Simulation summary

CoZnTi$_{4}$N$_{2}$ (Amm2), +2.4% equibiaxial strain in (010), other strain components zero
functional: HSE06
computed band gap: 0.0 eV

InCuAuY (Imm2)
functional: r2SCAN
density of states within about 0.4 eV of the Fermi level: 0.361 states/eV per atom
highest zone-centre vibration of the computed cell: 173.7 cm⁻¹

B2 FeCo (Pm$\bar{3}$m), biaxial ε$_{∥}$ = -1.2%, (110) plane
functional: r2SCAN+rVV10
volume: 11 Å³ per atom
experimental value: unstrained FeCo (Pm-3m): volume 11.66 Å³/atom (diffraction)

SnSiGe$_{2}$ (R3m), biaxial ε$_{∥}$ = +1.5%, (0001) plane
functional: GFN1-xTB (tight binding)
energy relative to the unstrained cell: 4.075 meV/atom
mean in-plane stress, positive in tension: 1.710 GPa

BaCaBiAsO6 (R3), on the lattice of BaCaBiSbO6
functional: PBEsol
remark: without LO-TO splitting
highest zone-center phonon frequency: 592 cm⁻¹

CsAs (Cmcm)
functional: PET-OMat-S (machine-learned potential)
volume: 40 Å³ per atom
experimental value: CsAs (P-62m): volume 37.44 Å³/atom (diffraction)

Ca2ZnO3 (P-3m1)
functional: PBEsol
static dielectric constant: 23

alpha-BeI$_{2}$ (Ibam)
functional: PET-MAD-S 1.6+D3(BJ) (machine-learned potential)
volume: 34 Å³ per atom
experimental value: volume 34.29 Å³/atom (diffraction)